Q: What does DFT (r2SCAN) give for Ba2CaF6 (I4/mmm)?
A: The magnetic moment is 0.00 μB per atom.

Task: estimate the DFT (r2SCAN) result for Tl2Si4O9 (P63/m).
Answer: formation energy -2.56 eV per atom

Task: estimate the hybrid DFT (HSE06) result for wolframite-type magnesium tungsten oxide.
Answer: volume 10.9 Å³ per atom
When it is measured, the volume is 10.98 Å³/atom (diffraction).

Task: estimate the DFT (r2SCAN) result for NaTaMoO6 (R3).
Answer: volume 12.7 Å³ per atom

Q: What does hybrid DFT (HSE06) give for Rb2LiVO4 (Cmc21)?
A: The calculated least direct gap is 5.70 eV.

Task: estimate the DFT (r2SCAN) result for Cs3In5Ga4 (I-4m2).
Answer: volume 31.3 Å³ per atom

Q: What does DFT (r2SCAN) give for LiCu2Ge (Fm-3m)?
A: The volume is 12.4 Å³ per atom.
In the lab, LiCu2Ge (Fm-3m) shows a volume of 12.78 Å³/atom (diffraction).

Q: What does r2SCAN, of the electrons alone, at long wavelengths give for La2CdO2Se2 (P42/nmc)?
A: The refractive index is 2.436 and the birefringence is 0.082.

Task: estimate the DFT (r2SCAN) result for SrNiSb (Pnma).
Answer: volume 22.9 Å³ per atom

Q: What does r2SCAN+rVV10 give for BaBi3Po6 (R-3m)?
A: The density is 8.77 g/cm³, the energy above competing phases is 111 meV/atom, the cohesive energy is 2.84 eV/atom and the states at Fermi level is 0.82 per eV per atom.

Task: estimate the r2SCAN, of the electrons alone result for NbSe2I2 (P-1).
Answer: birefringence 0.509 and refractive index 2.610

Q: What does DFT-PBEsol give for ditungsten boride (W2B) (I4/m)?
A: The logarithmic mean energy of the phonons that couple is 19.5 meV, the London penetration depth without defects is 45 nm, the coherence length without defects is 79 nm, the spread of the superconducting gap over the Fermi surface is 43 % and the product of λ and the phonons' mean square energy is 502 meV².